Computed values

Hf2ZrCN2 [P-3m1], +3% uniaxial strain along [0001], other dimensions held
functional: PET-OMat-S (machine-learned potential)
elastic strain energy: 13.38 meV/atom
tension-positive uniaxial stress: 11.72 GPa

Ba8As4OH2 [I4/mmm, #139]
functional: DFT (PBEsol)
calculated density: 5.276 g/cm3
average nearest-neighbor distance: 2.800 angstrom
c: 35.50 angstrom

Sn2Ge3Si3 [Cm], +1% uniaxial strain along [100]
functional: DFT (PBEsol)
maximum first-shell Ge–neighbour separation r_max: 2.629 angstrom
mean transverse strain ε_trans: -0.181 %

Co3Ag3In2Bi2 [Pmm2, #25]
functional: DFT (PBEsol)
formation energy: 0.25 eV per atom

TiVZn6 [P4/mmm, #123], ε_[110] = +1%, uniaxial
functional: PET-MAD-S 1.6 (machine-learned potential)
atomic volume: 14.0 Å^3/atom

SnSi5Ge6 [P3m1, #156], -3% biaxial strain parallel to (0001)
functional: DFT (r2SCAN)
atomic volume: 21.4 Å^3/atom

CuAl3 [Pm-3m]
functional: DFT (PBEsol)
lowest zone-centre optic mode frequency (negative when imaginary): 113.6 cm⁻¹

alpha-Ta5Si3, +2.4% biaxial strain parallel to (001)
functional: rSCAN
atomic volume: 16.3 Å^3/atom
experimental value: unstrained Ta5Si3 (I4/mcm): volume 15.76 Å³/atom (diffraction)

HgInO2 [P4mm, #99], lattice fixed to that of AuInO2
functional: PBE+D3(BJ)
electronic DOS in a window of about ±0.2 eV centered on the Fermi energy: 0.353 states/eV per atom

TiCoAgAl [P4mm, #99]
functional: vdW-DF-cx
total magnetic moment per atom: 0.00 μB per atom

Mg3ZnS4 [C2/m, #12], +1.2% biaxial strain parallel to (010)
functional: DFT (r2SCAN)
electron effective mass: 0.36 mₑ

wurtzite CdS [P63mc], +3% biaxial strain in the (0001) plane, other dimensions held
functional: HSE06@PBE
calculated bandgap: 1.82 eV
experimental value: unstrained CdS (wurtzite, P63mc): band gap 2.5 eV

Ni3Ru [R-3m, #166]
functional: DFT (PBE)
isotropic aggregate VP: 6.060 km s⁻¹
speed of sound (shear waves, polycrystal): 3.277 km s⁻¹
Debye temperature derived from elastic moduli: 478.2 K

La3Ti2N3O4 [I-4m2, #119], P = 4 GPa
functional: DFT (LDA)
electron effective mass: 0.38 mₑ

HfZrSe4 [R-3m]
functional: DFT (PBEsol)
electronic DOS in a window of about ±0.2 eV centered on the Fermi energy: 0.354 states/eV per atom

clausthalite (PbSe)
functional: GFN1-xTB (tight binding)
atomic volume: 26.0 Å^3/atom
experimental value: volume 28.71 Å³/atom (diffraction)

rutile (TiO2), ε_[100] = +1%, uniaxial
functional: GW (G0W0 from PBEsol)
remark: doubtful: the step to a band edge, which was taken from another method's bands, may not hold here
calculated bandgap: 3.24 eV
experimental value: unstrained TiO2 (rutile, P42/mnm): band gap 3.06 eV (298 K, stated as direct)

MnPTe3 [C2/m, #12], -1% biaxial strain parallel to (001)
functional: rev-vdW-DF2
electronic DOS in a window of about ±0.2 eV centered on the Fermi energy: 0.453 states/eV per atom
largest atomic spin magnetic moment: 2.387 μB
elastic strain energy: 1.310 meV/atom
mean biaxial stress (tension positive): -0.751 GPa

TaNb2P3 [I4/mmm, #139], P = 4 GPa
functional: DFT (PBE)
electronic DOS in a window of about ±0.2 eV centered on the Fermi energy: 0.732 states/eV per atom

CaZnAsF [P-6m2, #187], P = 6 GPa
functional: DFT (LDA)
atomic volume: 21.4 Å^3/atom

cubic Laves phase TiCo2
functional: EAM (force field)
atomic volume: 13.1 Å^3/atom
experimental value: volume 12.55 Å³/atom (diffraction)

WSnO4 [Pnna], -1.2% biaxial strain in the (010) plane
functional: DFT (PBEsol)
directionally averaged hole effective mass (harmonic mean): 1.087 mₑ
elastic strain energy: 2.620 meV/atom
mean biaxial stress (tension positive): -2.252 GPa

beta-SiC
functional: DFT (LDA)
atomic volume: 10.1 Å^3/atom
experimental value: volume 10.35 Å³/atom (diffraction)

W2S3Te [P3m1], P3m1 order with 20% unlike pairs
functional: PBE+D3(BJ)
a-axis lattice constant: 3.231 angstrom
c: 12.51 angstrom
calculated density: 8.685 g/cm3
average nearest-neighbor distance: 2.465 angstrom